When pyrochlore La2Ti2O7 (space group Fd-3m) is calculated with HSE06 hybrid DFT, the atomic volume is 13 Å^3/atom. In the lab, La2Ti2O7 (P21) shows a volume of 12.65 Å³/atom (diffraction). When Rh6CaSi4 (space group P-6m2, No. 187) is calculated with r2SCAN meta-GGA, the atomic volume is 14 Å^3/atom.